First-principles data

Crystal; Symmetry; System; Theory; Remark; Result; lab value
delta-WN; P-6m2; +4.5% uniaxial strain along [0001], other dimensions held; TPSS; -; calculated band-gap energy 0.00 eV; -
LaPt; P63/mmc; -; PBEsol+U+SOC; -; D(E) averaged from about 0.2 eV below to about 0.2 eV above EF 0.525 states/eV per atom; -
Co2OS; Pmmn; -; HSE06; doubtful: a missing or small moment may come from starting with too little spin, or none; calculated band-gap energy 0.00 eV; -
Ti₆Sb₂O; C2/m; -; PBEsol; -; incompressibility 138 GPa; -
KAuCdS₂; P2/c; uniaxial strain ∥ [100]: -0.5%; PET-OMat-S+D3(BJ) (machine-learned potential); -; volume per atom 25.3 A^3/atom; -
L12 MnPt3; Pm-3m; -; BLYP; -; Debye temperature from elastic wave velocities 246.3 K; -
SrMg3PbN4; Cm; +3% uniaxial strain along [001]; r2SCAN; doubtful; directional harmonic mean hole mass ⟨1/mh*⟩⁻¹ 0.615 m₀; -
Ge2SnSiO8; Imm2; -; SevenNet-0+D3(BJ) (machine-learned potential); -; volume per atom 9.8 A^3/atom; -
Cr4AlN3; P63/mmc; -; r2SCAN+rVV10; -; calculated band-gap energy 0.00 eV; -
BaAgAsO4; P-42c; -; LAK; -; volume per atom 21.7 A^3/atom; -
TiS2; -; sheet; PBEsol; -; workfunction 5.74 eV; -
Co₃Cu₂AgSb₆; R3̄; -; PBEsol; -; volume per atom 18.1 A^3/atom; -
TaNiB; Cmcm; under an applied pressure of 2 GPa; PBEsol; -; D(E) averaged from about 0.2 eV below to about 0.2 eV above EF 0.345 states/eV per atom; -
CeCoGeH; P4/nmm; -; CHGNet 0.3.0 (machine-learned potential); doubtful: it relaxed to a cell whose proportions differ from the given one's by over 8%; volume per atom 14.5 A^3/atom; volume 15.78 Å³/atom (diffraction)
TaNi₇; C2/m; -; r2SCAN; -; "theoretical density 10.88 g/cm^3; mean nearest-neighbor separation 2.467 angstrom; unit-cell edge length a 8.006 angstrom; cell length b 3.534 angstrom; cell length c 7.125 angstrom; β angle of the conventional unit cell 116.3 °"; -
ordered TiS₀.₈Se₁.₂; C2/m; -; rev-vdW-DF2; -; volume per atom 20.4 A^3/atom; -
ZrSn4S7Se3; P3m1; -; rev-vdW-DF2; -; calculated band-gap energy 0.51 eV; -
ordered Hf₀.₅Zr₀.₅V₃Ge₂; Amm2; ε_biax = -1.2% in the (001) plane; MACE-MPA-0 (machine-learned potential); -; "elastic strain energy 3.475 meV per atom; average in-plane stress (tensile positive) -3.136 GPa"; -
ordered PbSnSe₀.₅S₁.₅; Cmmm; uniaxial strain ∥ [001]: +0.5%; HISS; -; volume per atom 26.0 A^3/atom; -
MoNi₇; Fm3̄m; -; PBEsol; -; "D(E) averaged from about 0.2 eV below to about 0.2 eV above EF 1.294 states/eV per atom; spin polarization near EF -25.78 %; largest atomic spin magnetic moment 0.661 μ_B"; -
In₂TiF₆; P3̄m1; uniaxial strain ∥ [11̄00]: +1.6%; HSE06; -; calculated band-gap energy 3.99 eV; -
HgCd₅S₄Te₂; P3m1; -; BEEF-vdW; -; formation energy per atom -0.49 eV atom⁻¹; -
Ti₂MnAu₉; P4/mmm; -; optB86b-vdW; -; net magnetization 0.63 μ_B/atom; -
Se; P21; -; HSE06+D3(BJ); -; calculated min. direct gap 0.936 eV; Se (P3221): smallest direct gap 1.95 eV (at an unstated temperature)
Mg4Sn3S7; Imm2; -; rev-vdW-DF2; doubtful: it includes the strain energy of another functional's geometry; formation energy per atom -1.10 eV atom⁻¹; -
W₈Pt; I4/mmm; under an applied pressure of 4 GPa; GFN1-xTB (tight binding); -; volume per atom 17.0 A^3/atom; -
C₁₈H₄Cl₄As₄S₄; P1̄; uniaxial strain ∥ [001]: +3%; r2SCAN+D4; -; calculated band-gap energy 0.86 eV; -
rhombohedral UCaO₄; -; -; r2SCAN; doubtful: two programs disagree under PBEsol; me* 3.34 m₀; -
TaAl₂O₄; Imma; -; BEEF-vdW; doubtful: it includes the strain energy of another functional's geometry; formation energy per atom -2.23 eV atom⁻¹; -
AuCuTe; Cmcm; -; LDA; -; calculated band-gap energy 0.00 eV; -
Tl2MnSiTe4; I-42m; -; rSCAN; -; net magnetization 0.00 μ_B/atom; -
MoW2Al6; C222; -; LDA; -; "optical reflectivity at a wavelength of 589 nm 45.16 %; index of refraction n for 589 nm light 2.126; extinction coefficient k at 589 nm 2.395; index of refraction n for 193 nm light 1.992; extinction coefficient k at 193 nm 3.182"; -